Calculated properties

Formula & Space group & Case & Theory & Remark & Result & measured \\
\hline
In$_2$BiTe(0 0 1) surface & Cmcm, #63 & 12.4 Å film & r2SCAN meta-GGA & - & electron affinity 4.1 eV & - \\
monoclinic Zn₄SeTeS₂ & No. 8 & - & DFT (PBEsol) & - & bulk modulus 65 GPa & - \\
bixbyite Y$_2$O$_3$ & - & In-for-Y substitution (site 1 of 2), 1 in 16 & HSEsol & - & calculated widest gap near the Fermi level 5.019 eV; calculated gap between filled and empty levels 5.019 eV & undoped Y2O3 (cubic, Ia-3): band gap = 5.6 eV \\
Pt$_2$Cu & P3m1, #156 & neutral Pt vacancy (site 1 of 4), 36-atom cell, Pt-rich & HSE06 hybrid DFT & doubtful: it includes the strain energy of another functional's geometry & formation energy 1.6 eV & - \\
LaAg$_2$Zn$_2$(1 0 0) surface & I4/mmm, #139 & 8.5 Å film & HSE06 hybrid DFT & doubtful & density of states within about 0.2 eV of the Fermi level 0.475 states/eV per atom & - \\
Fe$_4$PtNi$_3$ & R3m, #160 & - & PET-OMat-S (machine-learned potential) & - & formation energy 0.0 eV per atom & - \\
TiRuRhZn(1 1 0) surface & P4mm, #99 & 8.6 Å film & DFT (PBEsol) & - & work function 4.7 eV & - \\
Sc$_2$Cu$_2$Sn(1 1 0) surface & Cmmm, #65 & 11.9 Å film & r2SCAN meta-GGA & - & density of states within about 0.2 eV of the Fermi level 0.705 states/eV per atom & - \\
L1₁-ordered PtCu & - & Pb-for-Pt substitution, 1 in 16 & DFT (PBEsol) & - & substitution energy 1.5 eV & - \\
NiC$_2$N$_2$S$_2$ & C2/m, #12 & neutral N-on-S antisite, 42-atom cell & DD-r²SCANH & doubtful & calculated widest gap near the Fermi level 1.508 eV & undoped NiC2N2S2 (C2/m): band gap = 2.5 eV (powder, diffuse reflectance) \\
BaLaSi2 & Cmcm & (100) surface, 9.1 Å film & r²SCAN+rVV10 & - & work function 3.0 eV & - \\
GeSi3 & P3m1 & Al substituting for Si (site 3 of 6), 1 in 24 & DFT (PBEsol) & - & substitution energy 0.8 eV & - \\
CsKO$_2$ & C2/c, #15 & Ba-for-K substitution, 1 in 8 & DFT (PBEsol) & - & calculated widest gap near the Fermi level 1.663 eV; calculated gap between filled and empty levels 0.000 eV & - \\
NaO & P-6m2, #187 & - & WC & - & volume 13 Å³ per atom & NaO (P-62m): volume = 12.48 Å³/atom (diffraction) \\
Ni$_7$In$_3$ & C2/m, #12 & - & DFT (PBEsol) & - & density of states within about 0.2 eV of the Fermi level 0.759 states/eV per atom; shear modulus (Hill average) 62.95 GPa; Young's modulus (Hill average) 167.9 GPa; Poisson's ratio (Hill average) 0.334; longitudinal speed of sound in a polycrystal 5.107 km/s; transverse speed of sound in a polycrystal 2.551 km/s & - \\
In4Se3S & Pm & sheet, 1 layer & DFT-LDA & doubtful & electron affinity 4.8 eV & - \\
Mg$_3$Ni$_4$P$_4$ & C2/m, #12 & neutral B interstitial defect, 33-atom cell, from the pure elements & AM05 & doubtful: it includes the strain energy of another functional's geometry & formation energy 1.5 eV & - \\
BaVS$_2$O$_8$ & R-3, #148 & Cr-for-vanadium substitution, 1 in 4 & r2SCAN meta-GGA & - & lattice constant a 4.923 Å; lattice constant c 22.17 Å; mean distance from the doped site to its 6 nearest neighbours 2.161 Å; change in volume per atom 0.370 % & - \\
NbW2Mo4 & Fmmm & (110) surface, 6.4 Å film & r²SCAN+SOC & - & work function 4.1 eV & - \\
Ir$_3$Co & P-6m2, #187 & Al-for-Co substitution, 1 in 9 & r2SCAN meta-GGA & - & lattice constant a 2.703 Å; lattice constant c 8.596 Å; mean distance from the doped site to its 12 nearest neighbours 2.669 Å; change in volume per atom 0.368 % & - \\
Hf$_2$RuAl$_3$(10-10) surface & P6$_3$/mmc, #194 & 9.0 Å film & DFT (PBEsol) & - & surface energy 1.8 J/m² & - \\
Ni$_2$AuSn$_4$ & R-3m, #166 & neutral Sn-on-Ni antisite, 28-atom cell, from the pure elements & r2SCAN meta-GGA & - & formation energy 2.5 eV & - \\
LaYbO3 & Pnma & neutral O vacancy (4-fold site), 40-atom cell, from the pure elements & MACE-MPA-0 (machine-learned potential) & - & formation energy 0.3 eV & - \\
AgInSe2 & Pna21 & (010) surface, 12.8 Å film & PBEsol+D3 & - & ionization energy 5.5 eV & - \\